In the lab, unstrained SiO2 (P6222) shows a volume of 13.23 Å³/atom (diffraction). Within SevenNet-l3i5+D3(BJ) (machine-learned potential), SiO2 (P6422) (-2.4% biaxial strain in the (11-20) plane) is found to have a volume per atom of 13.5 Å3/atom.

Within DFT (LDA), Zr2TiSnS8 (C2/m, no. 12) (biaxially strained by +2.4% in the (100) plane) is found to have a volume per atom of 21.6 Å3/atom.

Within DFT-PBEsol, Ga2Te5 (I4/m) is found to have a volume per atom of 30.0 Å3/atom.

ordered Mg0.5Cd0.5Se (R3m, no. 160) (under an applied pressure of 4.5 GPa) was studied in DFT-PBEsol, where its volume per atom equals 25.1 Å3/atom.

Within PET-OMat-S+D3(BJ) (machine-learned potential), CuAu-ordered Ga2AsP (P-4m2) is found to have a volume per atom of 21.5 Å3/atom.

Within DFT-PBEsol, ZnCd2S2Se (P3m1, no. 156) is found to have a volume per atom of 23.8 Å3/atom.

Within PET-OMat-S+D3(BJ) (machine-learned potential), AgSbSe2 (P3m1) (at 4 GPa) is found to have a volume per atom of 26.5 Å3/atom.

Within DFT-PBEsol, CaBi2Pb (P4/mmm) is found to have a volume per atom of 29.5 Å3/atom.

ScIn2AlO6 (R3, no. 146) (under an applied pressure of 10 GPa) was studied in DFT-PBEsol, where its volume per atom equals 10.7 Å3/atom.

Within PET-MAD-S 1.6 (machine-learned potential), ordered Sn0.5Ge0.25Si0.25 (Pmm2, no. 25) (biaxially strained by +0.75% in the (001) plane) is found to have a volume per atom of 28.2 Å3/atom.

TaSbO5 (Amm2, no. 38) was studied in DFT-PBE, where its volume per atom equals 14.1 Å3/atom.

Within DFT-PBE, Pb2GaVO6 (P4/mmm) (at 12 GPa) is found to have a volume per atom of 11.3 Å3/atom.

As measured, InAs (F-43m) has a volume of 27.79 Å³/atom (diffraction). InAs (P63/mmc, no. 194) was studied in revPBE, where its volume per atom equals 25.1 Å3/atom.

Experimentally, unstrained TeO2 (P212121) has a volume of 15.23 Å³/atom (diffraction). gamma-TeO2 (P212121, no. 19) (uniaxially strained by +1.6% along [100]) was studied in DFT-PBE, where its volume per atom equals 17.0 Å3/atom.

CoPt2NiSi4 (Pm) (-2% uniaxial strain along [001]) was studied in DFT-PBEsol, where its volume per atom equals 13.1 Å3/atom.

Within PET-MAD-S 1.6 (machine-learned potential), ordered Ge1.5Si1.5N4 (C2, no. 5) is found to have a volume per atom of 10.3 Å3/atom.

Within DFT-PBEsol, MnFeB8 (P2/m, no. 10) is found to have a volume per atom of 7.1 Å3/atom.

NaLiTa2O6 (R32, no. 155) was studied in DFT-PBEsol, where its volume per atom equals 11.3 Å3/atom.

Sc4Ga3BN8 (Pm, no. 6) (under an applied pressure of 6 GPa) was studied in PET-OMat-S (machine-learned potential), where its volume per atom equals 11.9 Å3/atom.

In experiments on Zn3P2O8 (C2/c), the volume is 12.80 Å³/atom (diffraction). Within DFT-PBE, Zn3P2O8 (C2/c, no. 15) is found to have a volume per atom of 13.7 Å3/atom.

ZnSnO3 (R3c, no. 161) was studied in rev-vdW-DF2, where its volume per atom equals 11.8 Å3/atom.

Within Stillinger-Weber (force field), ordered HgSe0.5Te0.5 (R3m, no. 160) is found to have a volume per atom of 30.8 Å3/atom.

Y6ScGaN8 (P2/m, no. 10) (biaxially strained by -2.4% in the (001) plane) was studied in DFT-PBEsol, where its volume per atom equals 12.9 Å3/atom.

Within DFT-PBEsol, Sr2ScNbO6 (I4/m, no. 87) is found to have a volume per atom of 12.9 Å3/atom.

When Bi (R-3m) is measured, the volume is 35.07 Å³/atom (78 K, diffraction). Within r²SCAN+rVV10, Bi (P4/nmm, no. 129) (remark: doubtful) is found to have a volume per atom of 34.0 Å3/atom.

Within DFT-r2SCAN, WMoP3As (Cm, no. 8) is found to have a volume per atom of 15.3 Å3/atom.

Within DFT-r2SCAN, W2CTa (R-3m, no. 166) is found to have a volume per atom of 14.0 Å3/atom.

Experimentally, unstrained CeRu2Si2 (I4/mmm) has a volume of 17.15 Å³/atom (diffraction). CeRu2Si2 (I4/mmm, no. 139) (biaxially strained by -1.5% in the (001) plane) was studied in DFT-PBE, where its volume per atom equals 16.9 Å3/atom.

Within WC, PbSbS2Br (C2/m) is found to have a volume per atom of 28.1 Å3/atom.

Within PET-MAD-S 1.6 (machine-learned potential), Ga2Al2GeO8 (C2/m, no. 12) (uniaxially strained by -0.5% along [010]) is found to have a volume per atom of 10.3 Å3/atom.

Within CHGNet 0.3.0 (machine-learned potential), SiCO4 (P2) (-2.4% biaxial strain in the (010) plane) is found to have a volume per atom of 9.7 Å3/atom.

ScIn2GaO6 (R3) (+0.75% biaxial strain in the (0001) plane) was studied in MACE-MPA-0 (machine-learned potential), where its volume per atom equals 12.2 Å3/atom.